Computed values

Hf2VNbN4 (P-6m2)
functional: PET-MAD-S 1.6 (machine-learned potential)
second-order elastic constant C44: 161.3 GPa
νH: 0.220
longitudinal acoustic velocity (polycrystalline average): 6.818 km/s
aggregate shear-wave velocity VS: 4.087 km/s
elastic Debye temperature θD: 613.9 K

PbSnSe2 (R-3m)
functional: GGA-PBE
remark: doubtful: the gap is so narrow that the bands may be crossed or inverted
computed smallest valence-to-conduction band gap at the same k-point: 0.127 eV

Cu5AgSn2 (Pmm2)
functional: GGA-PBE
E_f: 0.0 eV/atom

HfMoO5 (Pm), -4.5% strain along [100], no Poisson relaxation
functional: PET-MAD-S 1.6+D3(BJ) (machine-learned potential)
E_strained − E_unstrained: 19.85 meV per atom
axial stress under uniaxial loading (tensile positive): -11.05 GPa

Sn2S3Se (P3m1), at 1 gigapascals
functional: rev-vdW-DF2
atomic volume: 23 Å^3/atom

tetragonal hafnium dioxide, +2% (001) biaxial strain
functional: SevenNet-0 (machine-learned potential)
E_strained − E_unstrained: 15.44 meV per atom
average in-plane normal stress (+ tensile, − compressive): 10.80 GPa

manganese sulphate (Cmcm), +1.5% (100) biaxial strain
functional: GGA-PBE
computed E_gap: 1.6 eV

chromium mononitride (I4/mmm), +2.4% (001) biaxial strain
functional: GGA-PBEsol
remark: doubtful
average DOS within approximately ±0.4 eV of the Fermi level: 0.605 states/eV per atom

RuCo2NiSi8 (P2/m), -1% biaxial strain in the (001) plane
functional: GFN1-xTB (tight binding)
E_strained − E_unstrained: 1.273 meV per atom
average in-plane normal stress (+ tensile, − compressive): -1.179 GPa

Pb2AlTaO6 (P4/mmm)
functional: GGA-PBEsol
lowest zone-center optical phonon frequency (negative if imaginary): 20.94 cm⁻¹
average ε∞: 6.737
long-wavelength refractive index n∞ averaged over polarisation directions: 2.595

Ag4NCl (P-6m2)
functional: r²SCAN
remark: doubtful: it includes the strain energy of another functional's geometry
E_f: 0.6 eV/atom

Na2CoFeF6 (C2/m)
functional: HSE03
magnetic moment per atom: 0.7 μ_B/atom

zinc germanium nitride (P21/c)
functional: SevenNet-0 (machine-learned potential)
E_f: -0.2 eV/atom

MgZnSe2 (P3m1)
functional: SevenNet-0 (machine-learned potential)
atomic volume: 25 Å^3/atom

InLi7O4 (Pmmm)
functional: PBE+D3(BJ)
atomic volume: 11 Å^3/atom

DyNi2Sb2 (P4/nmm)
functional: GGA-PBE
E_f: -0.6 eV/atom

TaNb5C2N4 (C2/m), +1.6% biaxial strain parallel to (010), zero out-of-plane strain
functional: PET-OMAD-S (machine-learned potential)
E_strained − E_unstrained: 11.08 meV per atom
average in-plane normal stress (+ tensile, − compressive): 9.920 GPa

Be2Zn3S3Se2 (R3m)
functional: GGA-PBEsol
lattice parameter a: 3.720 Å
lattice parameter c: 46.01 Å
mass density: 4.231 g/cm3
⟨dNN⟩: 2.261 Å
min. S–1NN distance: 2.228 Å
distance from sulfur to the furthest atom in its first coordination sphere: 2.319 Å

Cu2CdSnO4 (P-3m1), -0.75% (0001) biaxial strain
functional: PW91
average DOS within approximately ±0.2 eV of the Fermi level: 0.561 states/eV per atom
largest on-site spin moment: 0.000 μ_B

MoV3O8 (Cm), at 9 gigapascals
functional: vdW-DF-C09
average DOS within approximately ±0.4 eV of the Fermi level: 0.406 states/eV per atom

Pb2SnTiO6 (Fm-3m)
functional: r²SCAN
remark: doubtful: it includes the strain energy of another functional's geometry
structural energy difference relative to the Pmm2 form: -8.73 meV per atom

bismuth orthovanadate (P4/nbm)
functional: vdW-DF
computed smallest valence-to-conduction band gap at the same k-point: 1.460 eV

NaAu3S2 (C2/m)
functional: r²SCAN+rVV10
computed smallest valence-to-conduction band gap at the same k-point: 1.478 eV

SnSiO4 (Cmmm), -1% axial strain in the [001] direction
functional: GW (G₀W₀@PBE)
computed smallest valence-to-conduction band gap at the same k-point: 3.759 eV

SiGe (Pmma)
functional: GGA-PBE
Voigt–Reuss–Hill shear modulus: 55.42 GPa
Young's modulus (Voigt–Reuss–Hill average): 133.3 GPa
νH: 0.203
Vickers hardness HV from an empirical formula: 8.369 GPa
longitudinal acoustic velocity (polycrystalline average): 6.244 km/s

LiAuRe2O8 (I-4)
functional: GGA-PBEsol
E_f: -1.4 eV/atom

WMo (Cmmm), -2% (100) biaxial strain
functional: GGA-PBE
lattice parameter a: 3.222 Å
cell length b: 4.396 Å
lattice parameter c: 13.20 Å
mass density: 14.91 g/cm3
⟨dNN⟩: 2.720 Å
min. Mo–1NN distance: 2.714 Å

Tl3Ga3Se5Te (Cm)
functional: PET-OMAD-S+D3(BJ) (machine-learned potential)
lowest zone-center optical phonon frequency (negative if imaginary): 29.19 cm⁻¹

Ge2CO2 (I-4m2), +0.5% (001) biaxial strain
functional: LDA
E_strained − E_unstrained: 0.494 meV per atom
average in-plane normal stress (+ tensile, − compressive): 1.431 GPa

CuAu-ordered InGaP2 (P-4m2), +1% (001) biaxial strain
functional: GGA-PBE
remark: without LO-TO splitting
maximum zone-center phonon frequency (no LO-TO splitting): 320 cm⁻¹
measured: unstrained InGaP2 (alloy, F-43m): highest zone-centre phonon 372 cm⁻¹ (infrared transmission)

lambda-tantalum(V) oxide (Pbam), at 10 gigapascals
functional: GGA-PBEsol
lattice parameter a: 6.135 Å
cell length b: 7.197 Å
lattice parameter c: 3.721 Å
mass density: 8.933 g/cm3
⟨dNN⟩: 1.934 Å
measured: Ta2O5 (rhombic) at ambient pressure: density 8.2 g/cm³

SnS2O6 (Pa-3)
functional: r²SCAN
conduction-band effective mass: 0.38 m_0